Crystal & Symmetry & Case & expt. & Functional & Result \\
\hline
Pt2Mo-type VNi2 & Immm & +2% uniaxial strain along [001] & unstrained VNi2 (Immm): volume = 11.57 Å³/atom (diffraction) & r2SCAN+rVV10 & atomic volume 11.1 Å³ per atom \\
D022 VNi3 & I4/mmm & +1.5% biaxial strain in the (001) plane, other dimensions held & - & PBEsol & wavenumber of the lowest-lying optical phonon at the Brillouin zone centre (negative if imaginary) 198.8 1/cm \\
Pd$_{2}$SiGe$_{2}$ & Cm, no. 8 & - & - & PET-OMat-S (machine-learned potential) & formation energy from the elements -0.22 eV/atom \\
Co$_{2}$GaGe & Fm$\bar{3}$m, no. 225 & (001) plane strained biaxially by +3% & - & rev-vdW-DF2 & net magnetic moment μ 0.30 μ_B/atom \\